First-principles data

At the Slack's formula on r2SCAN+U's elastic constants level, normal spinel manganese gallate shows a phonon thermal conductivity at T = 300 K (Slack model) of 5.12 W m-1 K-1. At the Slack's formula on r2SCAN's elastic constants level, Ca3AlAs3 (space group Pnma) shows a phonon thermal conductivity at T = 300 K (Slack model) of 3.66 W m-1 K-1. At the Slack's formula on r2SCAN's elastic constants level, triclinic CaGe2O5 shows a phonon thermal conductivity at T = 300 K (Slack model) of 6.1 W m-1 K-1. According to Slack's formula on r2SCAN's elastic constants, changchengite (BiIrS) has a phonon thermal conductivity at T = 300 K (Slack model) of 11.1 W m-1 K-1. According to Slack's formula on r2SCAN's elastic constants, Hg2ZnS3 (space group #36) has a phonon thermal conductivity at T = 300 K (Slack model) of 0.889 W m-1 K-1. According to Slack's formula on r2SCAN's elastic constants, beta-lithium gallate has a phonon thermal conductivity at T = 300 K (Slack model) of 5.3 W m-1 K-1. Experiment gives LiGaO2 (Pna21) a thermal conductivity of 17 W/(m K) (single crystal, 295 K, 3-omega). According to Slack's formula on r2SCAN+U's elastic constants, Zn3In2Te6 (space group #5) has a phonon thermal conductivity at T = 300 K (Slack model) of 2.1 W m-1 K-1. At the Slack's formula on r2SCAN+rVV10's elastic constants level, CdAs2 (space group I4122) shows a phonon thermal conductivity at T = 300 K (Slack model) of 2.5 W m-1 K-1.